Simulation summary

According to r²SCAN, Zn6SeTe5 (space group P-4m2) has a lowest zone-center optical phonon frequency (negative if imaginary) of 39.37 cm^-1.

At the MACE-MPA-0 (machine-learned potential) level, Ti2HfMo2 (space group R-3m) shows a polycrystalline shear modulus in the Voigt-Reuss-Hill approximation of 53.57 GPa, a polycrystalline Young's modulus (Hill) of 143.6 GPa, an elastic stiffness coefficient c11 of 211.3 GPa, an elastic stiffness coefficient c12 of 109.2 GPa, an elastic stiffness coefficient c13 of 119.2 GPa and an elastic stiffness coefficient c33 of 233.5 GPa.

At the GGA-PBEsol level, BaInCu2 (space group R3m) shows a Debye temperature from elastic constants of 169.2 K.

At the GGA-PBEsol level, Ca2LaS3 (space group P-3m1) (remark: without LO-TO splitting) shows a highest optical phonon frequency at Γ of 300 cm^-1.

According to B1WC, MgCu2GeTe4 (space group I-42m) ((001) plane strained biaxially by +4.5%, remaining dimensions unchanged) has a theoretical band gap of 0.65 eV.

According to r²SCAN, CaFeOS (space group P21) (-2.4% biaxial strain in the (100) plane) has a volume per atom of 17.0 Å3/atom. Measurements on unstrained CaFeOS (P63mc) find a volume of 17.29 Å³/atom (293 K, diffraction).

At the MS1 level, L12-ordered Au3Cu ([110]–[001] shear strain: +2.4%) shows a strain energy Es of 0.420 meV per atom and a shear stress of 0.730 GPa.

At the optB88-vdW level, Ba2Sr2Li3AgAs4 (space group Imm2) (remark: doubtful: it includes the strain energy of another functional's geometry) shows an alloy formation enthalpy from the Imm2 parent compounds Ba4Li3AgAs4 and Sr4Li3AgAs4 of 7.874 meV per atom.

At the PET-OMat-S (machine-learned potential) level, Ti3Pt4 (space group I4/mmm) shows a polycrystalline shear modulus in the Voigt-Reuss-Hill approximation of 57.01 GPa, a polycrystalline Young's modulus (Hill) of 154.1 GPa, an elastic stiffness coefficient c11 of 201.6 GPa, an elastic stiffness coefficient c12 of 163.6 GPa, an elastic stiffness coefficient c13 of 143.5 GPa and an elastic stiffness coefficient c33 of 258.1 GPa.

At the rev-vdW-DF2 level, Ca3Ag2Zn (space group P2/m) shows a density of states within about 0.4 eV of the Fermi energy of 0.713 states/eV per atom.

According to HSE, NaCd2InBr6 (space group R3) has a volume per atom of 31.3 Å3/atom.

At the PET-OMat-S (machine-learned potential) level, InGa3VSb5 (space group R3m) shows a volume per atom of 31.3 Å3/atom.

At the r²SCAN level, VIrCo (space group P63/mmc) ((0001) biaxial strain, ε = +0.75%) shows a volume per atom of 12.4 Å3/atom.

According to r²SCAN, CdSbP (space group C2) (remark: without LO-TO splitting) has a highest optical phonon frequency at Γ of 419 cm^-1.

According to r²SCAN, HfTiGe2C4 (space group P3m1) (on the lattice of HfTiSi2C4) has a static εr of 16.4.

At the r²SCAN level, BaSrSnTe3 (space group C2/m) shows a longitudinal wave velocity of the polycrystalline aggregate of 3.198 km s⁻¹, an aggregate shear-wave velocity VS of 1.854 km s⁻¹ and a Debye temperature from elastic constants of 181.3 K.

At the r²SCAN level, CaHfPt2 (space group P4/mmm) (at the lattice parameters of CaHfNi2) shows a ρab (phonon-limited, 300 K) of 9.863 μΩ-cm, a c-axis electron-phonon resistivity at 300 K of 13.31 μΩ-cm, a total EPC strength λ of 0.315 and a mean free path le of conduction electrons at 300 K of 10.62 nm.

At the r²SCAN level, ordered Ga0.5Al0.5P (space group P-4m2) ((001) biaxial strain, ε = +1%) shows a lattice strain perpendicular to the (001) planes of -0.912 %.

According to optPBE-vdW, Au2ZnSnTe4 (space group I-4) has a volume per atom of 33.1 Å3/atom.

According to GFN1-xTB (tight binding), B4PAs2Sb (space group Pmm2) ((100) biaxial strain, ε = +0.5%) has a strain energy Es of 0.758 meV per atom and a direction-averaged in-plane stress σip (positive for tension) of 1.762 GPa.

At the r²SCAN level, LiLu2NbO6 (space group R3) shows a theoretical band gap of 4.21 eV.

According to GGA-PBEsol, La3CuAl3Si2 (space group P-62m) has a volume per atom of 21.3 Å3/atom.

At the GGA-PBEsol level, Na6Ga2As3P (space group Cm) (remark: doubtful) shows a mean clamped-ion dielectric constant of 9.029 and an orientationally averaged refractive index in the long-wavelength limit of 3.005.

At the N12 level, Be2Pb2PAs3 (space group C2) shows a volume per atom of 22.1 Å3/atom.